With PBEsol, we obtain for ordered YGa1.5Al1.5 in #166 a cell volume per atom of 19 Å³/atom.

With MACE-MPA-0 (machine-learned potential), we obtain for Ni3In4 in #12 a cell volume per atom of 19 Å³/atom.

With r²SCAN, we obtain for TaW7As8 in #8 a cell volume per atom of 17 Å³/atom.

Calculations on Ga4N2PAs in #8 with r²SCAN yield a cell volume per atom of 16 Å³/atom.

Calculations on ordered Sr0.5Ca1.5GeO4 in #38 with rigid-ion Morse (force field) yield a cell volume per atom of 12 Å³/atom.

Calculations on Zn5HgS6 in #1 with r2SCAN+D3(BJ) yield a cell volume per atom of 18 Å³/atom.

With r2SCAN+SOC, we obtain for YHf2N3 in P-3m1 a cell volume per atom of 12 Å³/atom.

With PET-OMAD-S (machine-learned potential), we obtain for TiTa6Nb2 in #164 a cell volume per atom of 17 Å³/atom.

With MACE-MPA-0 (machine-learned potential), we obtain for Gd2Bi2S3O3 in #8 a cell volume per atom of 23 Å³/atom.

Calculations on FrNa2P in Pmmn with r2SCAN+D4 yield a cell volume per atom of 32 Å³/atom.

With PET-MAD-S 1.6 (machine-learned potential), we obtain for ordered BeSn0.5Si0.5As2 in #82 a cell volume per atom of 21 Å³/atom.

With r²SCAN, we obtain for Hf3Au2CuAl3 in P-62m a cell volume per atom of 18 Å³/atom.

With PBEsol, we obtain for Ba4Mg4Bi2SbAsH4 in #6 a cell volume per atom of 24 Å³/atom.

Calculations on Sr2CaCu3O6 in #12 with HSE06 yield a cell volume per atom of 13 Å³/atom.

Calculations on Ba2ZnBiSb in #36 with PBEsol yield a cell volume per atom of 36 Å³/atom.

Calculations on SrHBr2 in #6 with r²SCAN yield a cell volume per atom of 27 Å³/atom.

With r2SCAN+D3(BJ), we obtain for AsS2 in P-3m1 a cell volume per atom of 20 Å³/atom.

With PBEsol, we obtain for ordered FrZn0.5Cd0.5Sb0.5As0.5 in #8 a cell volume per atom of 36 Å³/atom.

With r2SCAN+rVV10, we obtain for Zr2Ni2GeSb in #122 a cell volume per atom of 18 Å³/atom.

With N12, we obtain for Ta2RuNi5 in Cmmm a cell volume per atom of 12 Å³/atom.

Calculations on ordered Mg0.2Cd0.8S0.6Te0.1Se0.3 in #6 with PET-OMAD-S (machine-learned potential) yield a cell volume per atom of 26 Å³/atom.

With rigid-ion Morse (force field), we obtain for ordered Ba0.5Sr0.5TiO3 in #44 (remark: doubtful) a cell volume per atom of 12 Å³/atom.

Calculations on FeTaNbO6 in #8 with MACE-MPA-0 (machine-learned potential) yield a cell volume per atom of 13 Å³/atom.

With r2SCAN+D3(BJ), we obtain for BaCaRuAlO6 in #216 (remark: not the ground state) a cell volume per atom of 12 Å³/atom.

With PBEsol, we obtain for C49 ZrSi2 a cell volume per atom of 16 Å³/atom. Experiment gives ZrSi2 (Cmcm) a volume of 16.71 Å³/atom (diffraction).

Calculations on Sc4CSn2 in #139 with PET-MAD-S 1.6 (machine-learned potential) yield a cell volume per atom of 21 Å³/atom.

Calculations on MgPb3SnS5 in #160 with PBEsol yield a cell volume per atom of 24 Å³/atom.

Calculations on Fe4CoPt2Ni in #99 with r²SCAN yield a cell volume per atom of 13 Å³/atom.

With N12, we obtain for Co3Ni2Ag3 in #65 a cell volume per atom of 13 Å³/atom.

With PET-MAD-S 1.6+D3(BJ) (machine-learned potential), we obtain for AgHg2AlTe4 in #121 a cell volume per atom of 32 Å³/atom.

With r²SCAN, we obtain for La2Rh2Au in #10 a cell volume per atom of 23 Å³/atom.

Calculations on Lu4HfN4 in #87 with PBEsol yield a cell volume per atom of 14 Å³/atom.